First-principles data

compound  symmetry  case  experiment  method  result
intermetallic Mg₃HfIr₈  P3m1  cell parameters taken from Mg₃HfCo₈  -  rev-vdW-DF2  density of states within about 0.4 eV of the Fermi level 0.444 states/eV per atom
MgZnS₂ (magnesium zinc sulfide)  Pmc2₁  -3.6% axial strain along [010] at fixed cross-section  -  PBEsol  calculated smallest direct gap 2.633 eV
Mn3FeNi4  I4/mmm  -  -  PBEsol  energy of formation 0.07 eV/atom
Heusler TiFe₂Sn  Fm-3m  -  volume 14.01 Å³/atom (diffraction)  HSE06  volume 13.3 Å³/atom
RbClF₆  R-3m  cell parameters taken from KClF₆  -  DD-RSH-CAM  calculated smallest direct gap 7.245 eV
gold  Fm-3m  -  volume 16.88 Å³/atom (293 K, diffraction)  rSCAN  volume 17.8 Å³/atom
intermetallic Fe₂CoNi  P-6m2  -  -  r2SCAN  net moment 1.95 μB/atom
C₃H₁₂GaN  R3m  under 2 GPa pressure  -  HSEsol  calculated smallest direct gap 6.799 eV
silica  P2₁  +4.5% [100]/[010] shear strain  -  MS0  hole mass (harmonic mean over directions) 2.377 m_e; energy relative to the unstrained cell 2.719 meV/atom; shear stress 1.236 GPa
intermetallic LaFe₄Al₈  I4/mmm  under 5 GPa pressure  -  PBEsol  elastic constant C13 65.47 GPa; elastic constant C33 316.0 GPa; elastic constant C44 78.82 GPa; largest spin moment on one atom 1.421 μB; Poisson's ratio (Hill average) 0.228; longitudinal speed of sound in a polycrystal 7.252 km/s
Hf₄CoNi₃Si₄ (hafnium cobalt nickel silicide)  Pmm2  cell parameters taken from V₄CoNi₃Si₄  -  vdW-DF2  density of states within about 0.4 eV of the Fermi level 0.455 states/eV per atom
GdYO₄ (gadolinium yttrium oxide)  Cm  cell parameters taken from LuYO₄  -  PBEsol  mean distance to the nearest neighbour 1.970 Å; mean distance from the Gd site to its 7 nearest neighbours 2.306 Å
intermetallic Rb₂KCu₃Bi₂  R-3m  -  -  SOGGA  hole mass (harmonic mean over directions) 0.658 m_e
ZnIn2  Fm-3m  -  -  OFR2  density of states within about 0.2 eV of the Fermi level 0.358 states/eV per atom
W₅Al₂C₃ (tungsten aluminum carbide)  R-3m  -4.5% (11-20) biaxial strain  -  WC  density of states within about 0.2 eV of the Fermi level 0.598 states/eV per atom
platinum  R-3m  -  Pt (Fm-3m): volume 15.08 Å³/atom (diffraction)  EAM (force field)  volume 15.1 Å³/atom
CdSiN₂  I-42d  -  -  r2SCAN  volume 11.8 Å³/atom
intermetallic Sr₂InBi₅  Cmmm  -  -  rVV10  density of states within about 0.2 eV of the Fermi level 0.677 states/eV per atom; shear modulus (Hill average) 9.39 GPa; Young's modulus (Hill average) 26.08 GPa; energy relative to the I4/mmm structure 8.33 meV/atom; Poisson's ratio (Hill average) 0.389; longitudinal speed of sound in a polycrystal 2.473 km/s
CrFCl₂  Immm  +2% (001) biaxial strain  -  DD-r²SCANH  largest spin moment on one atom 2.964 μB
IrPt₂PdSi₄ (iridium platinum palladium silicide)  Pm  (010) plane strained biaxially by +2%, remaining dimensions unchanged  -  PBEsol  density of states within about 0.2 eV of the Fermi level 0.240 states/eV per atom; energy relative to the unstrained cell 15.57 meV/atom; mean in-plane stress, positive in tension 8.055 GPa
Ni3In2  P-3m1  -  -  PBEsol  bulk modulus 129 GPa
Na2MgBr2Cl2  I4/mmm  -  -  PBEsol  lowest optical phonon at the zone centre (negative if imaginary) -56.88 cm⁻¹; mean electronic relative permittivity 2.913; long-wavelength refractive index (mean over directions) 1.707; birefringence (extraordinary less ordinary index) 0.015
PtGe2O4  P21/c  -  -  CAM-B3LYP  onset of strong absorption (10 per μm) 4.957 eV; reflectance at 589 nm 13.60 %; refractive index at 589 nm 2.168; extinction coefficient at 589 nm 0.000; refractive index at 193 nm 2.624; extinction coefficient at 193 nm 0.613
intermetallic Ta₁₁Mo  Immm  -  -  PBEsol  calculated band gap 0.00 eV